* ZnS (Cm): PBEsol length of lattice vector a 6.557 angstrom, b 3.785 angstrom, unit-cell parameter c 15.64 angstrom
* TaNbN2 (P-6m2): PBE length of lattice vector a 2.956 angstrom, unit-cell parameter c 5.783 angstrom
* ordered Sn<sub>0.25</sub>Ge<sub>0.75</sub>Te (Cm): PBEsol length of lattice vector a 7.442 angstrom, b 4.220 angstrom, unit-cell parameter c 14.12 angstrom, calculated density 6.456 g/cc, ⟨d<sub>NN</sub>⟩ 2.862 angstrom, lattice angle β of the conventional cell 100.8 degrees
* L12 TaCo3 (Pm-3m): PBEsol length of lattice vector a 3.586 angstrom, calculated density 12.89 g/cc, ⟨d<sub>NN</sub>⟩ 2.535 angstrom, separation of the closest pair of atoms 2.535 angstrom [lab value: a = 3.647 Å (α, Cu3Au type, metastable phase, X-ray diffraction), density 12.25 g/cm³ (α, Cu3Au type, X-ray density, metastable phase, X-ray diffraction)]
* HfZr<sub>2</sub>TiN<sub>4</sub> (Cmmm), N-site C (next to 2 Hf, 2 Ti and 2 Zr), x_C = 12.5%: PBE length of lattice vector a 6.391 angstrom, b 9.060 angstrom, unit-cell parameter c 3.207 angstrom, average nearest-neighbor distance at the 6-coordinate dopant site 2.231 angstrom, atomic volume change ΔΩ/Ω<sub>0</sub> 0.868 %
* cubic SrTiO<sub>3</sub>, Ti-site Fe, 1-in-8 replacement: PBE length of lattice vector a 3.928 angstrom, average nearest-neighbor distance at the 6-coordinate dopant site 1.951 angstrom, atomic volume change ΔΩ/Ω<sub>0</sub> -0.640 %
* Mg2Zn3O5 (R-3m): PBE length of lattice vector a 3.045 angstrom, unit-cell parameter c 37.12 angstrom
* ordered Ga<sub>0.5</sub>Al<sub>0.5</sub>P (P-4m2), Al-site In, 1-in-8 replacement: PBE length of lattice vector a 3.912 angstrom, unit-cell parameter c 5.533 angstrom, average nearest-neighbor distance at the 4-coordinate dopant site 2.533 angstrom, atomic volume change ΔΩ/Ω<sub>0</sub> 1.500 %
* ordered Mg<sub>0.625</sub>Zn<sub>0.375</sub>O (R3m): PBEsol length of lattice vector a 2.997 angstrom, unit-cell parameter c 58.55 angstrom
* CoFe (R-3m): PBEsol length of lattice vector a 2.497 angstrom, unit-cell parameter c 12.09 angstrom, calculated density 8.761 g/cc, ⟨d<sub>NN</sub>⟩ 2.477 angstrom, separation of the closest pair of atoms 2.477 angstrom [lab value: CoFe (phase not stated): density 8031 kg/m³, or 8.031 g/cm³]
* ordered WS<sub>1.5</sub>Se<sub>0.5</sub> (Pmm2), W-site Sb (site 1 of 4), x_Sb = 25%: PBE+D3(BJ) length of lattice vector a 3.259 angstrom, b 12.22 angstrom, unit-cell parameter c 5.853 angstrom, average nearest-neighbor distance at the 6-coordinate dopant site 2.599 angstrom, atomic volume change ΔΩ/Ω<sub>0</sub> 7.623 %
* Li<sub>2</sub>AgSn<sub>2</sub> (I4<sub>1</sub>/amd): PBEsol length of lattice vector a 4.551 angstrom, unit-cell parameter c 19.81 angstrom, calculated density 5.817 g/cc, ⟨d<sub>NN</sub>⟩ 2.734 angstrom, separation of the closest pair of atoms 2.726 angstrom [lab value: a = 4.563, c = 20.182 Å (single crystal, single-crystal X-ray diffraction)]